Computed values

2H-CuGaO₂ (space group P6₃/mmc)
functional: HSE03
calculated band gap E_g: 2.2 eV
measured: CuGaO2 (delafossite): optical gap 3.6 eV (direct absorption edge)

Ge₃Si₁₁ (space group R3m), uniaxial strain ∥ [0001]: -1%
functional: Tersoff (force field)
strain-induced change in total energy: 1.064 meV/atom
tension-positive uniaxial stress: -1.656 GPa

SnO (space group Cmc2₁), pressure: 1 GPa
functional: HSE06@PBE
calculated band gap E_g: 1.8 eV
measured: SnO (P4/nmm) at ambient pressure: band gap 0.7 eV (indirect, optical absorption)

SrMn₂Sb₂O₇ (space group R32)
functional: PBE+U
lattice constant a: 5.639 angstrom
c-axis length: 23.86 angstrom

In₃Ga₂PAs₄ (space group Imm2), applied [001]–[010] shear of +6.75%
functional: optB88-vdW
remark: doubtful: the gap is so narrow that the bands may be crossed or inverted
calculated min. direct gap: 0.073 eV

TaVO₅ (space group P2/m), (001) in-plane biaxial strain of +2%
functional: DFT (PBE)
remark: doubtful
average electron effective mass: 1.39 mₑ

SbBP₂ (space group P3m1)
functional: DFT (PBE)
volume: 20 Å³ per atom

CSi₅ (space group I4̄m2)
functional: DFT (PBEsol)
remark: doubtful
density of electronic states g(E) within roughly 0.2 eV on either side of the Fermi level: 0.067 states/eV per atom

MgSc₂O₄ (space group I4/mmm)
functional: rSCAN
remark: doubtful: it includes the strain energy of another functional's geometry
formation energy per atom: -3.2 eV per atom

orthorhombic BaTiO₃, uniaxial strain ∥ [100]: +1.5%
functional: DFT (PBE)
remark: without LO-TO splitting
highest phonon wavenumber at q = 0 (without LO–TO splitting): 532 cm-1
measured: unstrained BaTiO3 (Amm2): highest zone-centre phonon 532 cm⁻¹ (Raman scattering)

jadeite (NaAlSi2O6) (space group C2/c)
functional: DFT (PBEsol)
mass per unit volume: 3.272 g cm⁻³
mean nearest-neighbour (NN) spacing: 1.729 angstrom
lattice constant a: 9.502 angstrom
lattice constant b: 8.613 angstrom
c-axis length: 5.261 angstrom
β angle of the conventional unit cell: 107.6 deg
measured: density 3.34 g/cm³ (jadeite), a = 9.428, b = 8.565, c = 5.226 Å (single crystal, single-crystal X-ray diffraction, on the paper's own axes)

HfNiSi (space group F4̄3m), (001) in-plane biaxial strain of +3%
functional: DFT (PBEsol)
volume: 16 Å³ per atom